When InSbSeTe₂ in #166 is calculated with rev-vdW-DF2, the volume is 30.2 Å³ per atom. When a Bi substitutional on La (Bi_La) in potassium lanthanum sulfide in #166 (1 out of 7) is calculated with GW (G₀W₀@HSE06), the computed widest gap near the Fermi level is 4.319 eV and the computed gap between filled and empty levels is 4.319 eV. When KLaS2 (R-3m) is measured, the band gap is 3.82 eV (doped, band edge in photoluminescence excitation).